Q: What does GFN1-xTB (tight binding) give for Rh7Zn in Fm-3m?
A: The atomic volume is 14.0 Å³ per atom.

Task: estimate the EAM (force field) result for Zr₈Co₃Cu in C222, no. 21 ((010) biaxial strain, ε = +0.5%).
Answer: energy difference ΔE with respect to the unstrained lattice 0.552 meV/atom and mean in-plane stress (negative in compression) 0.968 GPa

Task: estimate the r²SCAN result for Ga₂SSe₂ in C2/m, no. 12.
Answer: mean bond length between the Ga site and its 6 nearest neighbours 2.605 Å

Q: What does HSE06 give for Cd₃GeTe₄ in Pm3̄m, no. 221?
A: The E_form is -0.30 eV per atom.

Q: What does PBEsol give for TlF in Fm3̄m, no. 225?
A: The atomic volume is 21.0 Å³ per atom.
Experiment gives TlF (Pma2) a volume of 21.63 Å³/atom (diffraction).

Task: estimate the PBEsol result for WTi2Al3 in Amm2 (-1.2% uniaxial strain along [001]).
Answer: computed VBM–CBM gap 0.00 eV

Q: What does PET-OMAD-S (machine-learned potential) give for Ca₃LaS₄ in Cmmm, no. 65 (remark: without LO-TO splitting)?
A: The highest Γ-point phonon frequency is 296 1/cm.

Q: What does PET-MAD-S 1.6+D3(BJ) (machine-learned potential) give for C₆Br₆ in P2₁/c, no. 14?
A: The atomic volume is 21.6 Å³ per atom.